DFT results

crystal & space group & system & measured & functional & remark & calculated band gap [eV] \\
\hline
rhombohedral B$_7$Bi$_3$As$_2$Sb$_2$ & No. 160 & - & - & DFT-HSE06 & - & 0.87 \\
monoclinic Cd$_2$Zn$_4$STe$_2$Se$_3$ & No. 8 & - & - & DFT-PBEsol & - & 0.82 \\
tetragonal Fe$_4$PtPd$_3$ & No. 123 & - & - & HISS & - & 0.00 \\
Cu2HgGeSe3Te & Cm & +1.2% uniaxial strain along [010] & - & DFT-HSE06 & doubtful & 0.40 \\
tetragonal CdHfN$_2$ & No. 141 & - & - & DFT-HSE06 & - & 1.61 \\
tetragonal SrRh$_2$SiGe & No. 107 & - & - & HISS & - & 0.00 \\
orthorhombic Ga$_2$AlN$_3$ & No. 21 & - & Ga2AlN3 (alloy, P63mc): band gap 4.09 eV (film, photoluminescence peak) & PBEsol+SOC & - & 2.52 \\
orthorhombic La$_2$Pt$_2$SiGe$_3$ & No. 38 & uniaxially strained by +1.5% along [001] & - & DFT-r2SCAN & - & 0.00 \\
rhombohedral PdCu$_2$In$_2$ & No. 166 & - & - & DFT-PBEsol & - & 0.00 \\
monoclinic Sr$_2$CaCoS$_6$ & No. 14 & same cell size and shape as Sr$_2$CaIrS$_6$ & - & PBEsol+DMFT & - & 0.00 \\
rhombohedral CdMg$_3$O$_4$ & No. 166 & - & - & DFT-r2SCAN & - & 2.94 \\
monoclinic InB$_3$NP$_3$ & No. 6 & at 6 GPa & - & LAK & - & 0.00 \\
Fe5CoRh2 & I4/mmm & - & - & HISS & - & 0.00 \\
triclinic C$_3$H$_3$N$_7$S$_3$ & No. 2 & - & - & HSE06+D3(BJ) & - & 1.70 \\
kesterite Cu$_2$ZnGeTe$_4$ & - & uniaxially strained by +1.5% along [001] & - & rSCAN & doubtful: the gap is so narrow that the bands may be crossed or inverted & 0.04 \\
cubic H$_8$N$_2$ClF & No. 216 & at 7.5 GPa & - & DFT-PBEsol & - & 6.42 \\